First-principles data

Ag₂Cu₂Al in I4mm, neutral Al-on-Cu antisite (13-fold site), cell size N_atoms = 25; LDA; density of states within about 0.4 eV of the Fermi level 0.259 states/eV per atom
MgHfP₂ in R3̄m; PBE; density of states within about 0.4 eV of the Fermi level 0.174 states/eV per atom
CaMnSi in P4/nmm; LDA; density of states within about 0.4 eV of the Fermi level 0.717 states/eV per atom; spin polarisation near the Fermi level -22.96 %; largest spin moment on one atom 2.330 μB [observed: ordered moment = 3.3 μB (for Mn, roughly, by neutron diffraction)]
Mn₂Co₂₁B₆ in Fm3̄m; PBEsol; density of states within about 0.4 eV of the Fermi level 1.171 states/eV per atom; spin polarisation near the Fermi level -22.31 %; largest spin moment on one atom 2.388 μB
HfTaSi₂ in R3̄m, neutral Si monovacancy, cell size N_atoms = 28; PBEsol; density of states within about 0.4 eV of the Fermi level 0.421 states/eV per atom
MgZr₃Si₄ in Imm2; rVV10; density of states within about 0.4 eV of the Fermi level 0.374 states/eV per atom
CrFeNi₄S₈ in F4̄3m; PBE; density of states within about 0.4 eV of the Fermi level 0.624 states/eV per atom; energy of mixing from FeNi2S4 and CrNi2S4 in the Fd-3m structure 5.240 meV/atom
Al₃InSb₃N in R3m; PBE; density of states within about 0.4 eV of the Fermi level 0.318 states/eV per atom; energy of mixing from In4Sb3N and Al4Sb3N in the P-43m structure -8.344 meV/atom
BaAlSi in P6̄m2; r2SCAN; density of states within about 0.4 eV of the Fermi level 0.485 states/eV per atom
FePtPd₂Ni₄ in P4mm, Ir substituting for Pt, substituted fraction x = 1/4; r2SCAN; density of states within about 0.4 eV of the Fermi level 0.908 states/eV per atom; spin polarisation near the Fermi level -60.84 %; net spin moment of the cell 30.07 μB; largest spin moment on one atom 3.274 μB
IrNi₃Ge₂Si₂ in Pm, As substituting for Si (6-fold site), with 12.5% arsenic; PBE; density of states within about 0.4 eV of the Fermi level 0.309 states/eV per atom
hexagonal rhenium diboride, P substituting for B, with 25% phosphorus; SCAN; density of states within about 0.4 eV of the Fermi level 0.305 states/eV per atom